TiAlN [I4̄m2, No. 119], vanadium on the Ti site, 1 in 10 by r2SCAN+rVV10 (remark: doubtful: it includes the strain energy of another functional's geometry) => substitutional energy 0.53 eV
Mg₆GaSn [P4/mmm, No. 123], neutral Ga(Mg) defect (next to 4 Ga and 8 Mg), 32-atom cell by DFT (LDA) => density of electronic states g(E) within roughly 0.4 eV on either side of the Fermi level 0.370 states/eV per atom
Ca₂Ir₂InSn₃ [Cm, No. 8] by DFT (PBEsol) => density of electronic states g(E) within roughly 0.2 eV on either side of the Fermi level 0.402 states/eV per atom, polycrystalline shear modulus in the Voigt-Reuss-Hill approximation 41.86 GPa, VRH Young's modulus 108.0 GPa, Poisson's ratio from the Hill-averaged bulk and shear moduli 0.290, longitudinal sound velocity vl (polycrystalline) 3.984 km/s, transverse elastic wave velocity in the polycrystal 2.167 km/s
LaNiBi [F-43m], (110) surface, 4.7 Å film by BLYP => surface energy γ 0.53 J/m^2
Ba₂ScN₄ [I4/mmm, No. 139] by DFT (r2SCAN) => volume 18.0 Å³ per atom
Cd₅HgTe₆(1 0 0) surface [C2, No. 5], 6.9 Å film by DFT (PBEsol) => calculated smallest direct gap 1.340 eV
SrNbNO2 [I4cm] by DFT (PBEsol) => volume 13.1 Å³ per atom
LaH₂Cl, neutral V(Cl) defect in a sheet, 72-atom cell by DFT (PBEsol) (remark: doubtful) => electron affinity 3.82 eV
Nb₃Pd₂(1 0 1) surface [I4/mmm, No. 139], 5.5 Å film by DFT (r2SCAN) => density of electronic states g(E) within roughly 0.2 eV on either side of the Fermi level 0.997 states/eV per atom
delafossite CuGaO₂ [R3̄m, No. 166] by PBE0 => calculated max. energy gap near EF 3.160 eV, calculated HOMO-LUMO gap 3.160 eV; vs experimental value: band gap 2.55 eV (powder, optical absorption)
Hg₂NbF₆ [P3̄1m, No. 162], neutral V(F) defect, 27-atom cell by DFT (r2SCAN) => density of electronic states g(E) within roughly 0.4 eV on either side of the Fermi level 0.037 states/eV per atom
CuSn₂(1 1 1) surface [Fm3̄m, No. 225], 7.4 Å film by r2SCAN+SOC (remark: doubtful) => work function 4.24 eV